trigonal CNbTa (space group P3m1) was studied in MACE-MPA-0 (machine-learned potential) (remark: without LO-TO splitting), where its highest optical phonon frequency at Γ equals 560 cm-1. Within LDA (VWN), an isolated sheet of MoS6TiW is found to have a theoretical direct gap Eg,dir of 0.303 eV. hexagonal PPdPt (space group P-62m) was studied in PBE, where its E_form equals -0.33 eV/atom. Within PBEsol, LiBiHf2O6 (space group R3) is found to have a direction-averaged hole mass mh (harmonic mean) of 2.241 m0. Within PBEsol, hexagonal SiC (silicon carbide) (space group P-6m2) is found to have an average volume per atom of 8.9 Å3/atom. Measurements on SiC (24-layer polytype, R3m) find a volume of 10.37 Å³/atom (diffraction). Within PBE0@PBE, hexagonal MoS2Se2W (space group P-6m2) (-0.75% biaxial strain in the (0001) plane) is found to have a theoretical bandgap of 1.93 eV. Measurements on MoS2Se2W (alloy, P63/mmc) find an optical gap of 1.74 eV (nanostructure, UV-Vis absorbance). tetragonal NZr2 (space group P4_2/mnm) was studied in r2SCAN, where its D(E) averaged from about 0.2 eV below to about 0.2 eV above EF equals 0.428 states/eV per atom. Within SCAN, NiMo (space group P4/mmm) is found to have a D(E) averaged from about 0.2 eV below to about 0.2 eV above EF of 0.964 states/eV per atom and a mean magnitude of the group velocity on the Fermi surface of 4.059 10⁵ m/s.